Calculated properties

Q: What does r2SCAN give for Si2MoVN4 (space group P3m1, no. 156)?
A: The volume is 10.5 Å3/atom.

Q: What does LDA give for SICl (space group P1)?
A: The volume is 30.5 Å3/atom.

Task: estimate the r2SCAN result for BaZnInSn (space group R3m, no. 160).
Answer: volume 30.4 Å3/atom

Task: estimate the HSE06+D3(BJ) result for ordered In0.5Ga0.5I3 (space group C2, no. 5).
Answer: volume 35.4 Å3/atom

Q: What does EAM (force field) give for AgAl7 (space group P4/mmm, no. 123)?
A: The volume is 16.7 Å3/atom.

Task: estimate the HSEsol result for wurtzite CdSe (-1% biaxial strain in the (10-10) plane).
Answer: volume 27.7 Å3/atom
In the lab, unstrained CdSe (P63mc) shows a volume of 28.05 Å³/atom (diffraction).

Task: estimate the r²SCAN+rVV10 result for ordered Hg0.2Zn0.8Se0.6Te0.4 (space group R3m, no. 160).
Answer: volume 25.8 Å3/atom

Q: What does PBEsol give for InBN2 (space group P-4m2, no. 115)?
A: The volume is 9.9 Å3/atom.